Computed values

Q: What does PBEsol give for the neutral K vacancy in monoclinic KFeSe₂ in C2 (cell size N_atoms = 32) (remark: doubtful)?
A: The M_tot per cell is 0.097 μ_B and the largest on-site spin moment is 2.555 μ_B.

Task: estimate the PBEsol result for the neutral Si vacancy (site 6 of 6) in monoclinic Ge₃Si₃C in Cm (cell size N_atoms = 28).
Answer: DOS near EF (about ±0.4 eV) 0.201 states/eV per atom

Task: estimate the PBEsol result for the (010) surface of Mg3ZnO4 in C2/m (4.5 Å film).
Answer: electron affinity χ 3.62 eV

In experiments on FeB (Pnma), the volume is 8.23 Å³/atom (300 K, diffraction).
Q: What does PBE give for β-FeB?
A: The volume is 8.0 A^3/atom.

Task: estimate the PBEsol result for rhombohedral CaTaO₃ in R3̄m.
Answer: calculated bandgap energy 0.00 eV

Q: What does PBE give for a (110)-oriented surface of CsCl-type FeCo (12.1 Å thick film)?
A: The ⟨dNN⟩ is 2.432 Å, the film thickness t from the outermost nuclear positions is 10.14 Å and the shortest interatomic distance is 2.363 Å.

As measured, bulk CdTe (cubic, F-43m) has a band gap of 1.44 eV (direct).
Task: estimate the PBE0@PBE result for a (110)-oriented surface of CdTe (6.9 Å thick film).
Answer: calculated minimum direct band gap 2.942 eV

Q: What does PBE give for a two-dimensional structure of Sb₂S₃?
A: The electron affinity χ is 5.20 eV.

In experiments on InSe (phase not stated), the formation enthalpy is -28.2 kcal/mol (298 K, combustion calorimetry).
Task: estimate the PET-OMAD-S+D3(BJ) (machine-learned potential) result for beta-InSe in P6₃/mmc.
Answer: E_f -0.43 eV atom⁻¹

Task: estimate the PBE result for a (112̄0)-oriented surface of wurtzite AlSb (8.8 Å thick film).
Answer: surface energy σ 0.48 J m⁻²

Q: What does PBEsol give for a (010)-oriented surface of orthorhombic PdSeS in P2₁2₁2₁ (11.5 Å thick film)?
A: The vacuum work function is 4.64 eV.

Q: What does PBE+D3(BJ) give for a two-dimensional structure of rhombohedral BiSbSeTe₂ in R3m (2L) (remark: doubtful)?
A: The E_vac − E_VBM is 4.85 eV.

Task: estimate the PBE result for the (11-20) surface of TaNbC2 in R-3m (9.4 Å film).
Answer: vacuum work function 4.04 eV

Task: estimate the PBEsol result for a (001)-oriented surface of pseudobrookite-type MgTi₂O₅ (10.1 Å thick film).
Answer: E_vac − E_VBM 6.28 eV

Q: What does PBEsol give for a (100)-oriented surface of orthorhombic PtGe (11.6 Å thick film) (remark: doubtful: it includes the strain energy of another functional's geometry)?
A: The surface energy σ is 1.58 J m⁻².

Task: estimate the MACE-MPA-0 (machine-learned potential) result for CsCl-type LiHg in Pm3̄m.
Answer: compression modulus 29 GPa